formula, space group, functional, energy of formation [eV/atom], measured
Ga2Ti5N3, R-3m, r²SCAN, -1.44, -
FeO10P2Ti2, P2_1/c, r2SCAN+U, -2.75, -
DyTi2Ga4, I4/mmm, r²SCAN, -0.61, -
NSr3Tl, P6_3/mmc, r2SCAN+rVV10, -0.64, -
AlNaSe2, I4/mcm, r²SCAN, -1.21, -
wolframite-type MgO4W, P2/c, r²SCAN, -2.65, formation enthalpy -366.3 kcal/mol (298 K)
C15 Al2Ca, -, r²SCAN, -0.36, "formation enthalpy -100 kJ/mol, or -0.346 eV/atom"
CoMn7, Im-3m, r²SCAN, -0.02, -
C2Nb2Zr, R-3m, r²SCAN, -0.75, -
O8Pb2Ti3, C2/m, r2SCAN+rVV10, -2.75, -
Cu2Li, Fd-3m, r²SCAN, -0.04, -
FeB-type HfSi, -, r²SCAN, -0.86, "formation enthalpy -34 kcal/mol (298 K, listed as formation energy)"
Sc4TaN5, I4/m, r²SCAN, -2.04, -
Ag2F4Li, Fddd, r²SCAN, -1.78, -
CoSe4V2, C2/m, r²SCAN, -0.79, -
Fe4Li8O11, P1, PBE0, -1.83, -
Sn2SrZn, P2_1/m, r²SCAN, -0.46, -
MoRu3, P-6m2, r²SCAN, 0.06, -
NdCrO3, Pnma, r2SCAN+U, -3.16, -
zincochromite (Cr2O4Zn), -, r²SCAN, -2.28, "formation enthalpy -1550 kJ/mol (298 K, thermochemical tables)"
Ge3PRh6Zr, P-6m2, r²SCAN, -0.74, -
LiMnO4·3H2O, P6_3mc, r²SCAN, -1.24, -
FeMoO7V, P-1, r2SCAN+U, -2.00, -
HfO3Zn, R-3c, r²SCAN, -2.86, -